Calculated properties

LaCu in Pnma, #62, (001)-oriented surface | r²SCAN | WF 2.75 eV
10^20.27 cm⁻³ Be-doped GaSb from growth at 700 °C and anion share 0.82 | HSE (33% exact exchange) with PBEsol spin-orbit shift | acceptor ionization energy EA 0.0107 eV
TlSbO2 in C2/m, #12 | HSE06 | calculated lowest direct bandgap 3.25 eV
Ca2Ge in Fm-3m | r²SCAN | V/N 30.7 Å³ per atom [observed: Ca2Ge (P63mc): volume 31.39 Å³/atom (diffraction)]
LuAlS3 in Pnma, #62 | r²SCAN | ρ_calc 3.99 g/cc | decomposition energy (negative if stable) 11 meV/atom | cohesive energy (E_coh) 5.13 eV atom⁻¹
MgRhCu4 in Cmmm, (131) surface | RPBE | RPBE adsorption energy of C 2.53 eV
Mo9Ge in P4/nmm, #129 | r²SCAN | ΔEf -0.01 eV atom⁻¹
BeAl2O4 in Pnma, #62 | G0W0@r2SCAN | minimum direct G0W0 band gap (r2SCAN starting point) 9.99 eV | difference between the direct and fundamental band gaps (G0W0 from r2SCAN) 0.00 eV [observed: band gap 9.0 eV (chrysoberyl, single crystal)]
Cs5GdO4 in Cmc21 | r²SCAN (remark: the magnetic order is undecided) | maximum local magnetic moment 6.80 Bohr magnetons | magnetization 0.28 T | energy change from FM to the most stable non-FM ordering 0.0 meV per magnetic atom
K2Zn2Be2Si3O11 in Imma, #74 | r²SCAN | Eb (hydrogenic donor) 223.28 meV | donor Bohr radius 5.0 angstrom | total (electronic + ionic) dielectric constant ε0 for screening of a point charge 7.0
CaFeO3 in Imma | r2SCAN+U | ρ_calc 4.46 g/cc | decomposition energy (negative if stable) 8 meV/atom | density of states at the Fermi level 0.11 per eV per atom
ReP2 in C2/m, #12 | r²SCAN | magnetization M 0.00 μB per atom
ZrGa3 in I4/mmm, #139, (101)-oriented surface | r²SCAN | surface energy per unit area 1.29 J m⁻²
Ba3Gd2Y2O9 in R3, #146 | r²SCAN | ΔEf -3.42 eV atom⁻¹
W2NiB2 in Immm, (010) surface, no spin | r²SCAN | surface energy per unit area 3.28 J m⁻²
CsRh2SbAs in I4mm, (001) surface, another cut | PBE | surface energy per unit area 0.34 J m⁻²
hexagonal 4H-SiC with Al at a doping level of 10^17.8 cm⁻³ (growth conditions: 1500 °C, anion share 1) | r2SCAN | base-10 logarithm of the hole concentration per cm³ 17.31 | μ − μ_sat -1.34 eV
LiCe2N3 in Immm, (101) surface | r2SCAN+rVV10 | surface energy per unit area 0.90 J m⁻²
Pt17Ag4Ge3 in P-1, #2 | r²SCAN | calculated Eg 0.00 eV
LiPb2F5 in Cmc2_1, #36 | r2SCAN+rVV10 | ΔEf -2.70 eV atom⁻¹
MgF2 in Pa-3, (201) surface | r²SCAN | surface energy per unit area 0.85 J m⁻²
elpasolite Cs2LiLaCl6 in Fm-3m | r2SCAN+rVV10 | ΔEf -2.53 eV atom⁻¹
KScTe2 in R-3m, #166 | HSE06 | calculated lowest direct bandgap 2.24 eV
AcInSi in Imma, (112) surface | r²SCAN | surface energy per unit area 0.74 J m⁻²